C4H14CaN2O7 (P-1): theory against experiment

Volume: calculated: r2SCAN+rVV10 8.88 Å³/atom | measured: 9.30 Å³/atom (293 K, diffraction)